First-principles data

AuCdI3 in I4122, no. 98 | DFT (PBE) | magnetic moment per atom: 0.00 Bohr magnetons per atom
TiSrO3 in I4cm, no. 108 | DFT (r2SCAN) | magnetic moment per atom: 0.00 Bohr magnetons per atom
RbGeCl3 in P21/m, no. 11 | r²SCAN+rVV10 | mass density: 2.97 g/cm^3 | energy relative to competing phases: -28 meV/atom | cohesive energy: 3.33 eV atom⁻¹
Sc4Pt3Si2 in P-62m | DFT (r2SCAN) | volume: 17.4 Å³ per atom
S2Br3O3Cl in P-1, no. 2 | PBE+D3 | formation energy: -0.55 eV atom⁻¹
HfMoI7 in C2 | a learned potential, on a structure that the potential relaxed and DFT didn't | mean atomic volume of the structure optimised with a machine-learned potential and not with DFT: 41.53 Å³ per atom | MLIP formation energy (MLIP-relaxed structure, no DFT relaxation): -0.680 eV atom⁻¹ | machine-learned force field energy above the hull of competing phases (MLFF-optimised geometry, not optimised by DFT): 50 meV/atom
GdLiO2 in P21/c, no. 14 | DFT (PBE) | magnetic moment per atom: 0.00 Bohr magnetons per atom
CrB-type PtNd | DFT (PBE) | formation energy: -1.12 eV atom⁻¹ [measured: PtNd (Pnma): formation enthalpy -208.8 kJ/mol (direct synthesis calorimetry at 1477 K)]
ZnSc2S4 in Fd-3m | DFT (r2SCAN) | ion-clamped dielectric constant (r²SCAN): 6.77
CoCl2·2H2O in Cmce, no. 64 | DFT (r2SCAN) | magnetic moment per atom: 0.00 Bohr magnetons per atom [measured: CoH4(ClO)2 (C2/m): saturation moment per atom 0.3333 μB (in a saturating field, 4 K, magnetization)]
Ni3Li5O8 in Cm, no. 8 | hybrid DFT (HSE06) | volume: 7.9 Å³ per atom
MoVKO6 in P1, no. 1 | r²SCAN+rVV10 | formation energy: -2.33 eV atom⁻¹
PdUAs in C2/m, no. 12 | DFT (r2SCAN) | maximum local moment m_max: 2.61 Bohr magnetons | spin polarization ratio at the Fermi energy (absolute value): 99 %
Sn2LiRb in Fd-3m, no. 227 | DFT (r2SCAN) | magnetic moment per atom: 0.00 Bohr magnetons per atom
MnNiKS2 in P4/nmm, no. 129 | DFT (r2SCAN) (remark: the magnetic order is undecided) | magnetic moment per atom: 0.26 Bohr magnetons per atom
PdMgLi2 in Fm-3m, no. 225 | DFT (PBE) | formation energy: -0.33 eV atom⁻¹